At the DFT (r2SCAN) level, monoclinic Mg2LuSbO6 [C2/m, No. 12] shows an E_f of -2.68 eV atom⁻¹.
At the MACE-MPA-0 (machine-learned potential) level, tetragonal Nb6CoRh [P-4m2, No. 115] shows an E_f of -0.16 eV atom⁻¹.
According to MACE-MPA-0 (machine-learned potential), Y8AsPS4 [Amm2] has an E_f of -1.58 eV atom⁻¹.
At the DFT (LDA) level, orthorhombic HfZr2NbS8 [C222, No. 21] (remark: doubtful: it includes the strain energy of another functional's geometry) shows an E_f of -1.44 eV atom⁻¹.
According to DFT (r2SCAN), GeBi2Te4 [I-4m2] has an E_f of -0.06 eV atom⁻¹. When GeBi2Te4 (alloy, R-3m) is measured, the formation enthalpy is -114 kJ/mol, or -0.1688 eV/atom (quantitative DTA).
At the DFT (r2SCAN) level, monoclinic K3TaSeTe3 [Cm, No. 8] (Cm order with 44% unlike pairs) shows an E_f of -1.05 eV atom⁻¹.
At the DFT-PBEsol level, orthorhombic InGaAsSb [Pmmn, No. 59] shows an E_f of -0.02 eV atom⁻¹.
At the SevenNet-l3i5 (machine-learned potential) level, KAg2PSe4 [I222] shows an E_f of -0.40 eV atom⁻¹.